Simulation summary

arsenolite (As4O6) (space group Fd-3m) by r2SCAN -> mass density 3.72 g/cm^3, formation energy with respect to competing phases -114 meV per atom, E_coh per atom 4.11 eV per atom; vs observed: density 3.87 g/cm³ (arsenolite, 298 K, X-ray density), cohesive energy 4.1007 eV per atom (arsenolite, 0 K)
Na2Mg2Si2O7 (space group P-31m) by r2SCAN -> mass density 3.16 g/cm^3, E_coh per atom 5.47 eV per atom
wolframite-type MgMoO4 (space group P2/c) by HSE06 -> calculated energy gap 3.95 eV; vs observed: MgMoO4 (C2/m): band gap 4.97 eV (single crystal, optical absorption edge)
CoPt3O6 (space group Cmmm) by the RPA on the spins' coupling (on r2SCAN+U's orbitals) (remark: too small to rank the orders) -> RPA energy gain of ferromagnetic over antiparallel alignment -2 meV per magnetic atom
ZnVAs2S6 (space group C2), start: r²SCAN by spin-polarised G0W0 from r2SCAN (with r2SCAN+U's spin-orbit coupling added) -> fundamental gap from one-shot GW on top of r2SCAN with SOC included 0.99 eV, CBM spin splitting (G0W0+SOC, r²SCAN starting point) 0.00 eV, position of the lowest empty d state relative to the CBM from r²SCAN-based G₀W₀ with spin-orbit coupling 1.58 eV
AlSiP3(100) slab (space group Pnma) by r2SCAN -> surface formation energy 0.92 J m-2
In2AlAsSe3(10-1) slab (space group Cm) by r2SCAN+rVV10 -> surface formation energy 0.54 J m-2
CuCdGaS3 (space group Cm) by r2SCAN -> net spin moment 0.00 μ_B/atom
MgCdSe2 (space group P-4m2) by an optimally tuned hybrid (PBE-based, with a spin-orbit correction) -> calculated smallest vertical gap minus fundamental gap at the optimally tuned hybrid level 0.00 eV
ZrPdPb (space group P63/mmc) by r2SCANh -> average volume per atom 20.0 Å^3/atom
KCu2VS4 (space group Ama2) by r2SCAN -> G 12 GPa, Young's modulus 32 GPa
Sr3Fe2O5 (space group Immm) by HSE06 -> calculated energy gap 2.15 eV